Simulation summary

## Ti3CuAl2 in P3m1
PET-OMat-S (machine-learned potential) results
minimum optical phonon frequency ω<sub>min</sub> at the Γ point (imaginary modes negative): 69.08 cm-1

## tin fluoride SnF<sub>4</sub> in No. 109
r2SCAN results
ε<sub>s</sub>: 9

## L12 Rh<sub>3</sub>Ti, -1.5% uniaxial strain along [001]
PET-OMAD-S (machine-learned potential) results
atomic volume: 14 A^3/atom
experimental value: unstrained Rh3Ti (Pm-3m): volume = 13.96 Å³/atom (diffraction)

## L12 Ni<sub>3</sub>Mn
LDA results
atomic volume: 10 A^3/atom
experimental value: volume = 11.60 Å³/atom (diffraction)

## lithium silver indium selenide LiAgIn<sub>2</sub>Se<sub>4</sub> in No. 82
HSE06 results
ρ<sub>calc</sub>: 5.016 g/cc
⟨d<sub>NN</sub>⟩: 2.589 Å
unit cell dimension a: 6.091 Å
c-axis length: 11.78 Å
average distance from Se to its 4 nearest neighbors: 2.610 Å

## L21 InPd<sub>2</sub>Mn, at 10 GPa
r2SCAN results
calculated bandgap energy: 0.0 eV

## magnesium zinc oxide Mg<sub>5</sub>ZnO<sub>6</sub> in No. 155, +0.5% biaxial strain in the (0001) plane
HSE06 results
calculated bandgap energy: 4.3 eV

## ordered Sn<sub>0.5</sub>Ge<sub>0.5</sub>O in No. 99, -4.5% biaxial strain in the (001) plane, other dimensions held
HSE12 results
calculated bandgap energy: 0.7 eV

## Au<sub>5</sub>Cu intermetallic in No. 164
optB88-vdW results
D(E) averaged from about 0.2 eV below to about 0.2 eV above E<sub>F</sub>: 0.295 states/eV per atom

## Pt<sub>3</sub>Ni<sub>2</sub>In intermetallic in No. 123
HSE06 results
calculated bandgap energy: 0.0 eV

## YLaRbKTe<sub>4</sub> in No. 10, +0.8% biaxial strain in the (001) plane
HSE06 results
calculated direct band gap: 2.196 eV
strain energy: 0.847 meV per atom
mean biaxial stress (tension positive): 0.437 GPa

## Al<sub>3</sub>BN<sub>2</sub>P<sub>2</sub> in No. 115
HSE06 results
calculated bandgap energy: 1.1 eV

## niobium arsenide NbAs in No. 109
PET-OMAD-S (machine-learned potential) results
Hill-averaged shear modulus G<sub>H</sub>: 75.43 GPa
Hill-averaged Young's modulus: 194.7 GPa
stiffness matrix element C11: 242.3 GPa
stiffness matrix element C12: 146.3 GPa
stiffness matrix element C13: 110.3 GPa
stiffness matrix element C33: 195.9 GPa

## InRbF2Cl2 in P4/mmm, at the lattice parameters of CsInF2Cl2
TM results
onset of the high-absorption region (α ≥ 10/μm): 4.985 eV
reflectance R at λ = 589 nm: 6.345 %
refractive index n (λ = 589 nm): 1.673
extinction coefficient k at 589 nm: 0.000
refractive index n (λ = 193 nm): 1.721
extinction coefficient k at 193 nm: 0.317

## iron gallium germanide Fe<sub>2</sub>GaGe in No. 225
PBEsol results
atomic volume: 11 A^3/atom

## ordered Cd<sub>0.25</sub>Zn<sub>0.75</sub>S<sub>0.5</sub>Te<sub>0.5</sub> in No. 160
r2SCAN results
atomic volume: 25 A^3/atom